Task: estimate the r2SCAN+D3(BJ) result for ordered Mo$_{0.5}$W$_{0.5}$S$_{1.5}$Se$_{0.5}$ (space group No. 6).
Answer: cell volume per atom 18.6 A^3/atom

Q: What does LDA give for YGaN$_2$ (space group No. 115)?
A: The directionally averaged hole effective mass (harmonic mean) is 1.339 m0.

Q: What does PBE give for CuZn (space group No. 166) (+2.25% biaxial strain in the (0001) plane)?
A: The cell volume per atom is 13.4 A^3/atom.
Experimentally, unstrained CuZn (Pm-3m) has a volume of 12.77 Å³/atom (diffraction).

Task: estimate the PBEsol result for ThCu$_2$Pb$_2$ (space group No. 129) (remark: without LO-TO splitting).
Answer: highest-frequency Γ mode without LO–TO splitting 219 cm-1

Q: What does optB86b-vdW give for Pb2HfTiO6 (space group P4/mmm) (remark: doubtful)?
A: The conduction-band effective mass is 0.76 m0.

Q: What does PBEsol give for BaGaBO3F2 (space group P63/m)?
A: The lattice parameter along the a axis is 4.880 Å, the unit-cell parameter c is 9.484 Å, the density is 5.160 g/cc and the average nearest-neighbor distance is 1.770 Å.
Measurements on it find a = 4.907, c = 9.62 Å (diffraction).

Q: What does PBE give for LiGaAsCl (space group No. 24) (+2% biaxial strain in the (010) plane, other dimensions held)?
A: The average nearest-neighbor distance is 2.443 Å and the shortest Ga–neighbor distance in the first coordination shell is 2.399 Å.

Task: estimate the rev-vdW-DF2 result for B$_2$NAs (space group No. 164) (on the lattice of B2NP).
Answer: average nearest-neighbor distance 1.915 Å and avg. NN distance at the As site (6 neighbors) 2.217 Å

Task: estimate the PBEsol result for ordered In$_{0.5}$Al$_{0.5}$P$_{0.25}$As$_{0.75}$ (space group No. 160) (-2.4% biaxial strain in the (11-20) plane).
Answer: cell volume per atom 19.4 A^3/atom

Q: What does HSE06@PBE give for InBAsP (space group Pmn21) (-0.8% biaxial strain in the (001) plane)?
A: The theoretical E$_{gap}$ is 0.86 eV.

Q: What does PBEsol give for NbCrAlC (space group No. 187) (+1.6% biaxial strain in the (11-20) plane)?
A: The cell volume per atom is 12.9 A^3/atom.

Task: estimate the PBE result for an isolated sheet of Bi$_3$GaSe$_3$Te$_3$ (on the lattice of Bi3SbSe3Te3).
Answer: conduction band minimum below the vacuum level 4.89 eV

Q: What does PET-OMat-S (machine-learned potential) give for ZrTaCu$_2$ (space group No. 99) (remark: without LO-TO splitting)?
A: The highest-frequency Γ mode without LO–TO splitting is 212 cm-1.

Task: estimate the rSCAN result for TlCuO (space group No. 63) (remark: doubtful: it includes the strain energy of another functional's geometry).
Answer: formation energy from the elements -0.50 eV atom⁻¹

Task: estimate the LDA result for an isolated sheet of GeI$_2$.
Answer: ionization potential 6.23 eV

Q: What does PBE give for NaAg$_2$SbS$_4$ (space group No. 121) (at 6 GPa)?
A: The density is 4.860 g/cc, the average nearest-neighbor distance is 2.467 Å, the shortest Ag–neighbor distance in the first coordination shell is 2.544 Å, the largest Ag–ligand distance in the first coordination shell is 2.544 Å and the volume change is -19.73 %.